With MACE-MPA-0 (machine-learned potential), we obtain for BaSnO2Cl2 (space group P4mm) a V/N of 21.9 Å3/atom. Calculations on ordered AlP0.5Sb0.5 (space group P3m1) (3 GPa) with DFT-LDA yield a V/N of 23.2 Å3/atom. With PET-OMAD-S (machine-learned potential), we obtain for ordered Hg0.5Cd0.5S0.5Te0.5 (space group R3m) a V/N of 29.5 Å3/atom. With SevenNet-l3i5 (machine-learned potential), we obtain for Ge a V/N of 23.8 Å3/atom. Measurements on it find a volume of 22.63 Å³/atom (diffraction). With r2SCAN meta-GGA, we obtain for cubic ZnS a V/N of 19.5 Å3/atom. When it is measured, the volume is 19.84 Å³/atom (diffraction). With r2SCAN meta-GGA, we obtain for the lithium aluminum silicide LiAlSi (space group P4/nmm) a V/N of 17.8 Å3/atom. Experiment gives LiAlSi (F-43m) a volume of 17.38 Å³/atom (diffraction). With MACE-MPA-0 (machine-learned potential), we obtain for TiW7 (space group Cmmm) a V/N of 16.0 Å3/atom. Calculations on tetragonal LaOF with revPBE yield a V/N of 16.8 Å3/atom. In experiments on it, the volume is 16.32 Å³/atom (diffraction). With PET-MAD-S 1.6 (machine-learned potential), we obtain for SnHfO4 (space group Cmmm) a V/N of 12.3 Å3/atom. With PET-OMat-S (machine-learned potential), we obtain for hcp Rh a V/N of 14.1 Å3/atom. When Rh (Fm-3m) is measured, the volume is 13.75 Å³/atom (diffraction). With PET-OMat-S (machine-learned potential), we obtain for the Co-Ni-Al compound CoNiAl2 (space group Pm) ((001) in-plane biaxial strain of -1.6%) a V/N of 12.1 Å3/atom. Calculations on the tungsten carbide W2C (space group Pbcn) with PET-OMAD-S (machine-learned potential) yield a V/N of 12.3 Å3/atom. With MACE-MPA-0 (machine-learned potential), we obtain for the gallium zinc tin oxide Ga2ZnSnO6 (space group P-6m2) a V/N of 12.0 Å3/atom. Calculations on the rhodium oxide RhO2 (space group P4_2/mnm) with DFT (PBEsol) yield a V/N of 10.3 Å3/atom. Calculations on delafossite AgInO2 (space group R-3m) with SevenNet-0 (machine-learned potential) yield a V/N of 15.4 Å3/atom. Experimentally, it has a volume of 14.63 Å³/atom (diffraction). Calculations on the aluminum gallium phosphide Al2GaP3 (space group Cc) ((001) in-plane biaxial strain of +3%) with DFT (PBEsol) yield a V/N of 21.3 Å3/atom. With DFT (PBEsol), we obtain for wurtzite LiF ((0001) in-plane biaxial strain of +1%) a V/N of 10.0 Å3/atom. In experiments on unstrained LiF (Fm-3m), the volume is 8.17 Å³/atom (diffraction). Calculations on the molybdenum vanadium nitride MoVN2 (space group P-6m2) with PET-MAD-S 1.6 (machine-learned potential) yield a V/N of 9.3 Å3/atom. With AM05, we obtain for paraelectric LiNbO3 (space group R-3c) a V/N of 10.6 Å3/atom. In experiments on LiNbO3 (R-3c), the volume is 10.29 Å³/atom (diffraction). With SCAN, we obtain for spinel MgTi2O4 a V/N of 10.8 Å3/atom. With DFT (PBEsol), we obtain for InSbNi2O6 (space group R3) a V/N of 10.9 Å3/atom. With DFT (PBE), we obtain for ordered AlAs0.25Sb0.75 (space group Cm) ((010) in-plane biaxial strain of -1.5%) a V/N of 28.2 Å3/atom. With DFT (PBE), we obtain for the indium antimonide InSb a V/N of 36.2 Å3/atom. In the lab, InSb (F-43m) shows a volume of 33.98 Å³/atom (diffraction). Calculations on the gallium scandium indium oxide Ga2ScInO6 (space group R3) ((0001) in-plane biaxial strain of -2%) with DFT (PBEsol) yield a V/N of 10.6 Å3/atom.